Simulation summary

Crystal & Symmetry & Case & Functional & Remark & Result & experimental value \\
\hline
Fe2OSe & P4/mmm & - & PBE+D2 & not the ground state & net spin moment 1.60 Bohr magnetons per atom & - \\
C15 TaV2 & Fd-3m & +1.6% uniaxial strain along [111], other dimensions held & PBEsol & - & calculated bandgap energy 0.00 eV & unstrained TaV2 (C-15, Fd-3m): band gap = 0 eV (a metal, no gap) \\
calcium titanium oxide (CaTiO$_3$) & Amm2, no. 38 & - & GW (G0W0 from PBE) & - & calculated bandgap energy 4.02 eV & CaTiO3 (Pnma): band gap = 3.5 eV (powder) \\
KSbF6 & P42/mcm & at 2.5 GPa & PBEsol & - & mean atomic volume 15.4 Å³/atom & - \\
PdTa$_2$S$_3$Se$_3$ & - & 2D slab, uniaxial strain of +4.8% in the sheet plane, transverse to the shortest primitive vector, no Poisson relaxation & PBE & - & mean nearest-neighbour distance 2.484 Å; height difference Δz between the highest and lowest atoms 3.657 Å; distance from selenium to the closest atom in its first coordination shell 2.500 Å; maximum distance from Se to its first-shell neighbors 3.464 Å & - \\
La2PbS4 & I-42d & -3% uniaxial strain along [110] & PBE & doubtful & m$_e$* 0.54 mₑ & - \\
TiMo$_2$SnS$_8$ & C2/m, no. 12 & uniaxial [100] strain of +1.5% & MACE-MPA-0 (machine-learned potential) & - & E$_{strained}$ − E$_{unstrained}$ 1.023 meV atom⁻¹; uniaxial stress (tension positive) 1.068 GPa & - \\
YPtSn & F-43m & - & PET-OMat-S (machine-learned potential) & - & enthalpy of formation -1.02 eV per atom & - \\
VZn$_3$ & Pm$\bar{3}$m, no. 221 & -3% isotropic strain within the (001) plane & PBE & - & mean atomic volume 13.5 Å³/atom & unstrained VZn3 (Pm-3m): volume = 14.24 Å³/atom (diffraction) \\
tetragonal ordered Ba0.5Sr0.5HfO3 & P4/mmm & at 10 GPa & PET-OMat-S (machine-learned potential) & - & mean atomic volume 13.7 Å³/atom & - \\
Ba2CeTiO6 & P4/mmm & - & PBEsol & - & D$_{calc}$ 6.248 g cm⁻³; mean nearest-neighbour distance 2.205 Å; cell length a 5.916 Å; unit cell dimension c 4.242 Å; mean distance between the titanium site and the 6 closest atoms 2.010 Å & - \\
SnC$_3$ & P$\bar{4}$m2, no. 115 & - & PET-OMat-S (machine-learned potential) & - & Voigt–Reuss–Hill shear modulus 98.56 GPa; isotropic Young's modulus in the Voigt–Reuss–Hill (VRH) scheme 253.9 GPa; elastic modulus C$_{11}$ 301.8 GPa; elastic modulus C$_{12}$ 104.2 GPa; elastic modulus C$_{13}$ 158.5 GPa; elastic modulus C$_{33}$ 385.3 GPa & - \\